Computed values

GFN1-xTB (tight binding) predicts that SnSiGe2 (P-4m2) has a modulus of rigidity (Hill average) of 27.28 GPa, a VRH-averaged elastic modulus E of 72.73 GPa, a SiGe–SnGe mixing energy (F-43m endmembers as reference) of -32.10 meV per atom, a ν (Hill average) of 0.333, a v<sub>L</sub> (polycrystal) of 4.761 km/s and a polycrystalline transverse sound velocity of 2.383 km/s.
PBEsol gives Ga<sub>4</sub>Sb<sub>3</sub>As (#215) a modulus of rigidity (Hill average) of 32.42 GPa, a VRH-averaged elastic modulus E of 81.58 GPa, a GaSb–GaAs mixing energy (F-43m endmembers as reference) of 19.55 meV per atom, a ν (Hill average) of 0.258, an empirical Vickers hardness estimate of 4.895 GPa and a v<sub>L</sub> (polycrystal) of 4.252 km/s.
rigid-ion Morse (force field) predicts that ZrZnO<sub>3</sub> (#161) has a modulus of rigidity (Hill average) of 98.85 GPa, a VRH-averaged elastic modulus E of 250.7 GPa, a C<sub>11</sub> of 308.8 GPa, a C<sub>12</sub> of 114.3 GPa, a C<sub>13</sub> of 123.2 GPa and a C<sub>33</sub> of 283.6 GPa.
MACE-MPA-0 (machine-learned potential) predicts that Mo<sub>3</sub>WN<sub>4</sub> (#187) has a modulus of rigidity (Hill average) of 210.5 GPa, a VRH-averaged elastic modulus E of 542.7 GPa, a C<sub>11</sub> of 693.8 GPa, a C<sub>12</sub> of 308.3 GPa, a C<sub>13</sub> of 249.2 GPa and a C<sub>33</sub> of 870.8 GPa.
MACE-MPA-0 (machine-learned potential) gives MgSiO<sub>3</sub> (#12) a modulus of rigidity (Hill average) of 80.50 GPa, a VRH-averaged elastic modulus E of 198.5 GPa, a ν (Hill average) of 0.233, a v<sub>L</sub> (polycrystal) of 8.499 km/s, a polycrystalline transverse sound velocity of 5.016 km/s and a Debye temperature from elastic wave velocities of 757.5 K. When MgSiO3 (bridgmanite, Pnma) is measured, the longitudinal speed of sound is 10.94 km/s. When MgSiO3 (enstatite, Pbca) is measured, the Debye temperature is 734 K (298 K, from elastic constants). When MgSiO3 (orthorhombic) is measured, the Poisson's ratio is 0.216 (single crystal, 298 K, Hill average from single-crystal elastic constants, Brillouin scattering). When MgSiO3 (perovskite (GdFeO3 type), Pnma) is measured, the shear modulus is 184.2 GPa (Hill average). When MgSiO3 (perovskite, Pnma) is measured, the transverse speed of sound is 6.58 km/s (298 K). When MgSiO3 (phase not stated) is measured, the Young's modulus is 90 GPa (ceramic).
PBE gives CdZnGeS4 (Imma) (remark: doubtful) a modulus of rigidity (Hill average) of 21.86 GPa, a VRH-averaged elastic modulus E of 59.19 GPa, a ν (Hill average) of 0.354, a v<sub>L</sub> (polycrystal) of 4.735 km/s, a polycrystalline transverse sound velocity of 2.253 km/s and a Debye temperature from elastic wave velocities of 274.1 K.
MACE-MPA-0 (machine-learned potential) gives AlGaSc<sub>2</sub>S<sub>6</sub> (#146) a modulus of rigidity (Hill average) of 31.83 GPa, a VRH-averaged elastic modulus E of 84.74 GPa, a C<sub>11</sub> of 128.2 GPa, a C<sub>12</sub> of 68.73 GPa, a C<sub>13</sub> of 55.20 GPa and a C<sub>33</sub> of 137.2 GPa.
PBE gives thortveitite (Sc<sub>2</sub>Si<sub>2</sub>O<sub>7</sub>) (#12) a modulus of rigidity (Hill average) of 71.76 GPa, a VRH-averaged elastic modulus E of 187.0 GPa, a ν (Hill average) of 0.303, a v<sub>L</sub> (polycrystal) of 8.763 km/s, a polycrystalline transverse sound velocity of 4.659 km/s and a Debye temperature from elastic wave velocities of 681.1 K. In experiments on it, the Young's modulus is 229 GPa (beta (type C), ceramic, 300 K, nanoindentation).
MACE-MPA-0 (machine-learned potential) gives Zr<sub>2</sub>Hf<sub>5</sub>N<sub>7</sub> (#71) a modulus of rigidity (Hill average) of 127.5 GPa, a VRH-averaged elastic modulus E of 330.5 GPa and a ν (Hill average) of 0.296.
SevenNet-l3i5 (machine-learned potential) gives SnHf<sub>3</sub>Ge<sub>2</sub>Si<sub>2</sub>O<sub>16</sub> (#5) a modulus of rigidity (Hill average) of 75.11 GPa, a VRH-averaged elastic modulus E of 201.2 GPa, a maximum phonon frequency at Γ (simulation cell) of 850.0 cm⁻¹, a Sn<sub>2</sub>GeSiO<sub>8</sub>–Hf<sub>2</sub>GeSiO<sub>8</sub> mixing energy (I-4 endmembers as reference) of -0.937 meV per atom, a ν (Hill average) of 0.340 and a v<sub>L</sub> (polycrystal) of 6.431 km/s.
PBE predicts that zinc-blende CdS (F-43m) has a modulus of rigidity (Hill average) of 17.40 GPa, a VRH-averaged elastic modulus E of 47.12 GPa, a C<sub>11</sub> of 66.81 GPa, a C<sub>12</sub> of 47.45 GPa, a C<sub>44</sub> of 25.75 GPa and a ν (Hill average) of 0.354. In the lab, CdS (P63mc) shows a Young's modulus of 41 GPa (polycrystal, 298 K) and a Poisson's ratio of 0.364 (isotropic average of measured elastic constants). In the lab, CdS (hexagonal, P63mc) shows a shear modulus of 15 GPa (polycrystal, 293 K).
MACE-MPA-0 (machine-learned potential) predicts that ZrVSe4 (Pc) has a modulus of rigidity (Hill average) of 19.06 GPa and a VRH-averaged elastic modulus E of 49.20 GPa.
SevenNet-0 (machine-learned potential) gives Ga<sub>2</sub>Al<sub>6</sub>P<sub>7</sub>Sb (#8) a modulus of rigidity (Hill average) of 31.58 GPa, a VRH-averaged elastic modulus E of 83.53 GPa, a maximum phonon frequency at Γ (simulation cell) of 431.1 cm⁻¹, a Ga<sub>8</sub>P<sub>7</sub>Sb–Al<sub>8</sub>P<sub>7</sub>Sb mixing energy (Cm endmembers as reference) of -1.741 meV per atom, a ν (Hill average) of 0.322 and an empirical Vickers hardness estimate of 4.769 GPa.
MACE-MPA-0 (machine-learned potential) predicts that Ga<sub>3</sub>AlLa<sub>4</sub>O<sub>12</sub> (#148) has a modulus of rigidity (Hill average) of 84.89 GPa, a VRH-averaged elastic modulus E of 219.4 GPa, a maximum phonon frequency at Γ (simulation cell) of 674.3 cm⁻¹, a LaGaO<sub>3</sub>–LaAlO<sub>3</sub> mixing energy (R-3c endmembers as reference) of 3.650 meV per atom, a ν (Hill average) of 0.292 and a v<sub>L</sub> (polycrystal) of 6.490 km/s.
PBE+D3(BJ) predicts that Te<sub>11</sub>Se (#5) (remark: doubtful) has a modulus of rigidity (Hill average) of 17.58 GPa, a VRH-averaged elastic modulus E of 44.96 GPa, a ν (Hill average) of 0.279, a v<sub>L</sub> (polycrystal) of 2.966 km/s, a polycrystalline transverse sound velocity of 1.643 km/s and a Debye temperature from elastic wave velocities of 172.5 K.
SevenNet-0 (machine-learned potential) predicts that RhIrO4 (Cmmm) has a modulus of rigidity (Hill average) of 73.05 GPa and a VRH-averaged elastic modulus E of 199.6 GPa.
EAM (force field) gives CuNi<sub>3</sub>Pt<sub>2</sub> (#10) a modulus of rigidity (Hill average) of 57.76 GPa and a VRH-averaged elastic modulus E of 157.5 GPa.
PET-OMat-S (machine-learned potential) gives CoFe<sub>2</sub>Mn (#99) a modulus of rigidity (Hill average) of 90.31 GPa, a VRH-averaged elastic modulus E of 220.5 GPa, a C<sub>11</sub> of 214.8 GPa, a C<sub>12</sub> of 90.42 GPa, a C<sub>13</sub> of 89.36 GPa and a C<sub>33</sub> of 216.2 GPa.
SevenNet-l3i5 (machine-learned potential) gives TaNb3O8 (Cmmm) a modulus of rigidity (Hill average) of 67.84 GPa and a VRH-averaged elastic modulus E of 185.5 GPa.
EAM (force field) predicts that PbAg (#221) has a modulus of rigidity (Hill average) of 10.60 GPa, a VRH-averaged elastic modulus E of 30.20 GPa, a C<sub>11</sub> of 69.56 GPa, a C<sub>12</sub> of 66.03 GPa, a C<sub>44</sub> of 27.45 GPa and a ν (Hill average) of 0.425.
PET-OMat-S (machine-learned potential) gives GaCuSSe (#156) a modulus of rigidity (Hill average) of 20.23 GPa, a VRH-averaged elastic modulus E of 54.72 GPa, a C<sub>11</sub> of 87.34 GPa, a C<sub>12</sub> of 61.81 GPa, a C<sub>13</sub> of 34.69 GPa and a C<sub>33</sub> of 120.0 GPa.
PBE predicts that Ga<sub>4</sub>As<sub>3</sub>P (#215) has a modulus of rigidity (Hill average) of 43.15 GPa, a VRH-averaged elastic modulus E of 105.9 GPa, a GaAs–GaP mixing energy (F-43m endmembers as reference) of 6.841 meV per atom, a ν (Hill average) of 0.227, an empirical Vickers hardness estimate of 6.515 GPa and a v<sub>L</sub> (polycrystal) of 5.030 km/s.
PBE gives cubic InP (#216) a modulus of rigidity (Hill average) of 31.35 GPa, a VRH-averaged elastic modulus E of 80.04 GPa, a C<sub>11</sub> of 87.33 GPa, a C<sub>12</sub> of 45.98 GPa, a C<sub>44</sub> of 41.43 GPa and a v<sub>L</sub> (polycrystal) of 4.710 km/s. Experimentally, it has a shear modulus of 34.3 GPa (isotropic average of measured elastic constants), a Young's modulus of 86 GPa, a C11 of 102.2 GPa (zinc blende, 300 K), a C12 of 57.6 GPa (single crystal, 298 K), a C44 of 46 GPa and a longitudinal speed of sound of 5.13 km/s (zincblende, 300 K).
Stillinger-Weber (force field) predicts that Cd2Zn2SSe3 (Pm) has a modulus of rigidity (Hill average) of 34.13 GPa, a VRH-averaged elastic modulus E of 87.14 GPa, a maximum phonon frequency at Γ (simulation cell) of 417.4 cm⁻¹, a ν (Hill average) of 0.277, a v<sub>L</sub> (polycrystal) of 4.563 km/s and a polycrystalline transverse sound velocity of 2.536 km/s.